Calculated properties

compound; space group; case; method; remark; result; expt.
InCoF4; P-43m; -; DFT (PBE); doubtful; "density of electronic states g(E) within roughly 0.2 eV on either side of the Fermi level 0.377 states/eV per atom; spin polarisation near the Fermi level -71.73 %"; -
monoclinic TiMo3N4 (titanium molybdenum nitride); P2/m; -; r2SCAN meta-GGA; -; volume per atom 10 Å³/atom; -
trigonal W-Mo compound W2Mo; P-3m1; under biaxial strain of +3% in the (0001) plane; DFT (PBEsol); -; lowest Γ-point phonon frequency excluding acoustic modes (imaginary reported as negative) 142.4 1/cm; -
Y4Te3; R-3m; -; rVV10; -; ΔEf -1.0 eV/atom; -
trigonal ordered Sn0.875Si0.125; P3m1; -; DFT (PBE); -; volume per atom 34 Å³/atom; -
Ag4OS; P-43m; -; DFT (PBEsol); -; "direction-averaged hole mass mh (harmonic mean) 0.422 m_0; second-order elastic constant C11 70.60 GPa; second-order elastic constant C12 68.95 GPa; second-order elastic constant C44 -2.81 GPa"; -
monoclinic Mg2GeSiN4; Pc; -; vdW-DF; -; conduction-band effective mass 0.31 m_0; -
cubic Sr2NiMoO6; -; -; DFT-LDA; doubtful: it includes the strain energy of another functional's geometry; ΔEf -2.6 eV/atom; Sr2NiMoO6 (I4/m): formation enthalpy = -2418 kJ/mol (powder, 298.15 K, drop solution calorimetry)
monoclinic HfZr2TiO8 (hafnium zirconium titanium oxide); Pm; under biaxial strain of +1.2% in the (001) plane; PET-MAD-S 1.6 (machine-learned potential); -; volume per atom 11 Å³/atom; -
hexagonal TaWMo2Se8 (tantalum tungsten molybdenum selenide); P-6m2; -; rVV10; -; density of electronic states g(E) within roughly 0.4 eV on either side of the Fermi level 0.200 states/eV per atom; -
tetragonal Fe-Co-Pt-Ni compound Fe3CoPtNi; P4mm; under biaxial strain of -0.5% in the (001) plane; SevenNet-l3i5 (machine-learned potential); -; volume per atom 12 Å³/atom; -
monoclinic ScInSiGeO7; C2; C2 ordering, 100% unlike pairs; r2SCAN meta-GGA; -; conduction-band effective mass 0.45 m_0; -
orthorhombic Sb2Se3; Pnma; under biaxial strain of +2.25% in the (100) plane; r2SCAN+D3(BJ); -; conduction-band effective mass 0.32 m_0; unstrained Sb2Se3 (Pnma): electron mass = 2.2 m_e
hcp Ag; P63/mmc; -0.75% biaxial strain in the (11-20) plane; DFT (PBEsol); -; volume per atom 17 Å³/atom; unstrained Ag (P63/mmc): volume = 17.81 Å³/atom (diffraction)
orthorhombic GeSi2C2Sn; Imm2; under biaxial strain of -0.75% in the (010) plane; DFT (PBEsol); -; "density of electronic states g(E) within roughly 0.2 eV on either side of the Fermi level 0.245 states/eV per atom; total energy per atom referenced to zero strain 1.440 meV/atom; average of the two in-plane principal stresses (tension taken as positive) -2.071 GPa"; -
PbCl2; -; sheet, on the lattice of PbBr2; DFT (PBEsol); -; CBM depth below vacuum 4.3 eV; -